Computed values

Formula	Symmetry	Case	Method	Atomic volume [Å^3/atom]	observed
ZrFeRhGa	F-43m	-	hybrid DFT (HSE06)	14.5	-
TaPt5 intermetallic	C2/m, #12	(001) in-plane biaxial strain of -1.5%	MACE-MPA-0 (machine-learned potential)	15.6	-
Ca3Tl3Se2SCl3	Cm	-	DFT (LDA)	27.1	-
SbTlF6	R-3	-	hybrid DFT (HSE06)	26.2	-
ZnN	F-43m	-	PET-OMat-S (machine-learned potential)	12.0	-
bismuth copper oxysulfide	P4/nmm, #129	-	MS-B86bl	16.2	-
titanium vanadium arsenide (TiVAs)	P4/nmm, #129	-	MACE-MPA-0 (machine-learned potential)	15.4	-
tin lead selenide (Sn4PbSe5)	I4/m, #87	under 4 GPa pressure	DFT-PBEsol	25.1	-
AgCuAlGaTe4	I-4	-	GAM	31.7	-
tin(IV) sulfide	R-3m, #166	-	rVV10	23.6	-
WFeBa2O6 double perovskite	Fm-3m, #225	-	DFT (r2SCAN)	13.3	volume 13.46 Å³/atom (diffraction)
Nb6RuSn intermetallic	Pm-3, #200	-	DFT (r2SCAN)	17.8	-
cesium yttrium sulfide (CsYS2)	P6_3/mmc, #194	-	HISS	28.8	-
barium strontium platinum arsenide (BaSrPt2As2)	P-3m1, #164	-	DFT-PBEsol	24.2	-
Na2HOBr	P2_1/m, #11	-	DFT (r2SCAN)	16.6	-
α-VBiPbO5	-	uniaxially strained by -1% along [001]	DFT-PBEsol	15.8	-